r2SCAN+D3(BJ) gives monoclinic Sc3AsS2Se4 [Cm, monoclinic] a formation energy of -1.59 eV per atom. PBEsol gives cubic IrAg3 [Pm-3m, cubic] a formation energy of 0.42 eV per atom. HSE06+D3(BJ) predicts that triclinic VNIF3 [P-1, triclinic] has a formation energy of -1.76 eV per atom. MS1 predicts that NbIr4 [I4/m] has a formation energy of -0.36 eV per atom. WC gives InAl3P2Sb2 [P3m1] (remark: doubtful: it includes the strain energy of another functional's geometry) a formation energy of -0.22 eV per atom. Measurements on LiTaO3 (R3c) find a formation enthalpy of -1416 kJ/mol, or -2.935 eV/atom (rhombohedral, powder, 298 K, oxide melt solution calorimetry with thermochemical cycle). r2SCAN+D3(BJ)-ATM gives ferroelectric lithium tantalate [R3c, rhombohedral] a formation energy of -2.97 eV per atom. RPA@r2SCAN gives HfNi4Au [F-43m] a formation energy of -0.39 eV per atom. GAM predicts that Li3VSe2Te2 [Cmm2] has a formation energy of -0.56 eV per atom. LDA gives tetragonal Ag2CuSnS4 [I-4, tetragonal] a formation energy of -0.31 eV per atom. optPBE-vdW gives trigonal CaCd2O3 [P-3m1, trigonal] a formation energy of -1.90 eV per atom. RPA@PBEsol gives CdI2-type germanium ditelluride (remark: doubtful: it includes the strain energy of another functional's geometry) a formation energy of 0.11 eV per atom. r2SCAN gives tetragonal Ga4AlN5 [I-4, tetragonal] a formation energy of -0.84 eV per atom. HSE06 gives orthorhombic Ta2Fe2Ir3Rh [Fmmm, orthorhombic] a formation energy of -0.64 eV per atom. r2SCAN+rVV10+SOC predicts that monoclinic Ga4AlInAs2Sb4 [C2, monoclinic] has a formation energy of -0.26 eV per atom. TPSS predicts that Na4OBrI [I4mm] (remark: doubtful: it includes the strain energy of another functional's geometry) has a formation energy of -1.43 eV per atom. r2SCAN+rVV10 predicts that Ba2MgAgAu4Zn4 [C2/m] has a formation energy of -0.47 eV per atom. MACE-MPA-0 (machine-learned potential) gives orthorhombic Zr2Ru3IrSi3 [Amm2, orthorhombic] a formation energy of -0.82 eV per atom. RPA@r2SCAN predicts that monoclinic HfZrS3Se [Cm, monoclinic] has a formation energy of -1.74 eV per atom. r2SCAN+SOC predicts that tetragonal CaHfPt2Sn [I-4m2, tetragonal] has a formation energy of -0.90 eV per atom. HSE06 gives LaGa3Al [I4mm] (remark: doubtful: it includes the strain energy of another functional's geometry) a formation energy of -0.52 eV per atom. PBEsol gives orthorhombic OsPSb [Pmn21, orthorhombic] a formation energy of -0.27 eV per atom. PBEsol gives tetragonal Mo3In [P4/mmm, tetragonal] a formation energy of 0.26 eV per atom. HSE06 predicts that Cs4Zn4AsP3 [Imm2] has a formation energy of -0.47 eV per atom. HSE06 gives trigonal Ge5SnS5Te [P3m1, trigonal] (remark: doubtful: it relaxed to a cell whose proportions differ from the given one's by over 8%) a formation energy of -0.12 eV per atom.